First-principles data

Formula	Space group	Case	lab value	Method	Remark	Result
GeSi2	P-3m1	-	-	r2SCAN	-	lattice constant a 3.896 Å; lattice constant c 9.532 Å; density 3.414 g/cm³; mean distance to the nearest neighbour 2.369 Å; shortest distance from Ge to its first shell of neighbours 2.391 Å; longest distance from Ge to its first shell of neighbours 2.406 Å
AgPdY2	P4/mmm	-	-	LDA+U+SOC	doubtful	density of states within about 0.2 eV of the Fermi level 0.713 states/eV per atom
ordered CsSr0.5Ca0.5As	P-4m2	-	-	HISS	-	calculated band gap 2.12 eV
ordered Sr0.5Ca0.5LaPt4	C2/m	-	-	PBEsol	-	longitudinal speed of sound in a polycrystal 3.384 km/s; transverse speed of sound in a polycrystal 1.440 km/s; elastic Debye temperature 172.4 K
MnNi	Pmmn	-	MnNi (P4/mmm): volume 11.89 Å³/atom (diffraction)	HISS	-	volume 10.2 Å³ per atom
GaPt2Zr2Sb	I-42d	-	-	LDA	-	calculated band gap 1.04 eV
graphite (C)	P63/mmc	+1% uniaxial strain along [1-100]	-	GFN1-xTB (tight binding)	-	lowest optical phonon at the zone centre (negative if imaginary) 21.74 cm⁻¹
Hf3Te2Se	R32	-	-	PBEsol	-	elastic constant C44 117.7 GPa; Poisson's ratio (Hill average) 0.259; longitudinal speed of sound in a polycrystal 4.307 km/s; transverse speed of sound in a polycrystal 2.458 km/s; elastic Debye temperature 292.8 K
Cs2Cd2SSe2	C2/m	-	-	evGW@r²SCAN	-	calculated band gap 3.02 eV
TaCa2RbO5	Immm	-	-	r2SCAN	-	static dielectric constant 21.5
wurtzite ZnSe	-	+1.8% shear strain between [11-20] and [1-100]	-	BLYP	-	energy relative to the unstrained cell 0.623 meV/atom; shear stress 0.448 GPa
GaAlB2P4	Amm2	-	-	PBEsol	-	hole mass (harmonic mean over directions) 0.272 m_e; shear modulus (Hill average) 78.54 GPa; Young's modulus (Hill average) 192.4 GPa; Poisson's ratio (Hill average) 0.225; Vickers hardness (empirical estimate) 11.86 GPa